Pb7F12Cl2 (P-6): theory against experiment

### Lattice constant a
| source | value | notes |
|---|---|---|
| DFT-HSE06 | 10.37 Å | calculated |
| experiment | 10.267 Å | diffraction |

### Density
| source | value | notes |
|---|---|---|
| DFT-r2SCAN | 8.03 g/cm³ | calculated |
| experiment | 8.19 g/cm³ | single crystal, measured density |

### Lattice constant c
| source | value | notes |
|---|---|---|
| DFT-HSE06 | 4.013 Å | calculated |
| experiment | 3.987 Å | diffraction |

### Volume
| source | value | notes |
|---|---|---|
| DFT-r2SCAN | 17.22 Å³/atom | calculated |
| experiment | 17.32 Å³/atom | diffraction |
| experiment | 17.36 Å³/atom | diffraction |